First-principles data

Task: estimate the DFT (PBEsol) result for tetragonal Co$_{3}$P (space group P4/nmm).
Answer: mean atomic volume 10.9 Å³ per atom

Q: What does r2SCAN meta-GGA give for tetragonal La$_{8}$TcNi (space group I$\bar{4}$m2)?
A: The mean atomic volume is 33.9 Å³ per atom.

Q: What does r2SCAN meta-GGA give for β-TeO$_{2}$?
A: The magnetization M is 0.00 μ_B/atom.

Task: estimate the r2SCAN meta-GGA result for orthorhombic Na$_{5}$Te (space group Pmmn).
Answer: calculated band gap 0.00 eV

Q: What does r2SCAN meta-GGA give for Bi3NbO7 (space group P-1)?
A: The high-frequency dielectric constant ε$_{∞}$ (r2SCAN) is 5.97.

Q: What does r²SCAN+rVV10 give for tr6-CaSi$_{2}$?
A: The mean atomic volume is 21.7 Å³ per atom.
In the lab, CaSi2 (P-3m1) shows a volume of 22.25 Å³/atom (diffraction).

Q: What does r²SCAN+rVV10 give for cubic InPF$_{6}$ (space group Pa$\bar{3}$)?
A: The magnetization M is 0.00 μ_B/atom.

Task: estimate the HSE06 hybrid DFT result for tetragonal ZnAl$_{2}$GeN$_{4}$ (space group I$\bar{4}$2m) (temperature: 300).
Answer: lattice part of the thermal conductivity parallel to c at room temperature (Boltzmann transport theory, HSE06 hybrid DFT) 76.32 W m⁻¹ K⁻¹

Task: estimate the r²SCAN+U result for delafossite CuGaO$_{2}$ (space group R$\bar{3}$m).
Answer: formation energy from the elements -1.60 eV per atom

Q: What does r²SCAN+rVV10 give for tetragonal HfBeSi (space group I4$_{1}$md)?
A: The spin polarization P of the electric current (P < 0 for minority spin) is 0.00 %, the RMS Fermi velocity v$_{F}$,rms is 6.41 10⁵ m/s, the ω$_{p}$,min over all directions is 2.18 eV, the resistivity–mean free path product is 69.3 10⁻¹⁶ Ω m², the ρ × λ (best axis) is 68.4 10⁻¹⁶ Ω m² and the resistivity scaling figure of merit ρ$_{0}$ × λ (worst axis) is 69.8 10⁻¹⁶ Ω m².

Task: estimate the r2SCAN meta-GGA result for hexagonal BaCd$_{2}$Sb$_{2}$ (space group P6$_{3}$/mmc).
Answer: ρ 6.12 g/cm3, formation energy with respect to competing phases 23 meV atom⁻¹, energy of cohesion 2.53 eV per atom and DOS at the Fermi level 0.01 per eV per atom

Q: What does r²SCAN+rVV10 give for the (110) surface of monoclinic Cs$_{2}$TlP$_{7}$ (space group Cc) (remark: perhaps lowered by a distortion)?
A: The surface formation energy is 0.31 J/m².

Q: What does r2SCAN meta-GGA give for triclinic ZnHf$_{2}$Zr$_{3}$Ta$_{2}$O$_{16}$ (space group P$\bar{1}$)?
A: The ρ is 8.35 g/cm3 and the formation energy with respect to competing phases is 44 meV atom⁻¹.

Task: estimate the r2SCAN meta-GGA result for rhombohedral NaLuO$_{2}$ (space group R$\bar{3}$m) (gap: HSE06, wavelength: 589, thickness: 500).
Answer: calculated Kane energy E$_{P}$ of the lowest direct interband transition 4.16 eV

Task: estimate the Boltzmann equation in r²SCAN result for orthorhombic InAlO$_{3}$ (space group Pnma).
Answer: off-diagonal share of the lattice thermal conductivity at room temperature from r2SCAN Boltzmann transport 2.25 %, ratio of κ$_{L}$ in the most conductive direction to that in the least conductive at room temperature (Boltzmann transport, r²SCAN) 2.07, κ$_{lat}$ along the lowest-conductivity axis (T = 300 K, r²SCAN) 10.3 W m⁻¹ K⁻¹, mean relative phonon linewidth at room temperature (BTE, r2SCAN) 1.23 % and r2SCAN BTE lattice thermal conductivity at room temperature, averaged over x, y and z 14.71 W m⁻¹ K⁻¹

Task: estimate the evGW0 from r²SCAN result for cubic Rb$_{2}$Sn$_{2}$O$_{3}$ (space group I2$_{1}$3).
Answer: minimum direct band gap (evGW0) 3.08 eV